DFT results

Calculations on Nb2O5 (Pbam) with PBE+D3(BJ) yield a lattice constant a of 5.559 Å, a lattice constant b of 11.96 Å, a lattice constant c of 3.526 Å, a density of 3.765 g/cm³, a mean distance to the nearest neighbour of 1.853 Å and a shortest distance from Nb to another atom of 1.799 Å. Experimentally, Nb2O5 (phase not stated) has a density of 4.55 g/cm³.

Calculations on HfTiNb2N4 (P2/m) ((001) plane strained biaxially by +1.5%) with DFT (PBEsol) yield a density of states within about 0.2 eV of the Fermi level of 0.402 states/eV per atom, an energy relative to the unstrained cell of 6.821 meV/atom and a mean in-plane stress, positive in tension of 7.027 GPa.

With DFT (PBE), we obtain for Fe2Co3Au3 (P-4m2) a volume of 13.9 Å³/atom.

With r2SCAN+rVV10, we obtain for InB2N3 (Fmm2) a hole mass (harmonic mean over directions) of 1.075 m_e.

With PET-OMat-S (machine-learned potential), we obtain for 33R-silicon carbide (R3m) (+1.5% strain applied along the [11-20] axis) a volume of 10.6 Å³/atom. In experiments on unstrained SiC (P3m1), the volume is 10.33 Å³/atom (diffraction).

With DFT-LDA, we obtain for PbSiGe2 (P2) a theoretical band gap of 0.00 eV.

With DFT (PBE), we obtain for Nb2RuIrO8 (Cmmm) a longest distance from O to its first shell of neighbours of 2.041 Å.

With DFT (PBEsol), we obtain for a 2D form of NiClI (both in-plane lattice constants changed by +1.2%) (remark: doubtful) a work function of 4.80 eV.

With DFT (PBEsol), we obtain for Cd5S4Se (R3m) a theoretical smallest direct gap of 0.677 eV.

With MACE-MPA-0 (machine-learned potential), we obtain for MgZn3O4 (Cm) a volume of 12.3 Å³/atom.

With SevenNet-l3i5 (machine-learned potential), we obtain for PdPt5 (P-6m2) a volume of 15.7 Å³/atom.

With HSE06@PBE, we obtain for Ba2ZnTeO6 (Fm-3m) (+2% biaxial strain in the (001) plane, other dimensions held) a theoretical band gap of 2.06 eV. Experimentally, unstrained Ba2ZnTeO6 (12-layer polytype, R-3m) has a band gap of 3.52 eV (powder, UV-visible absorption).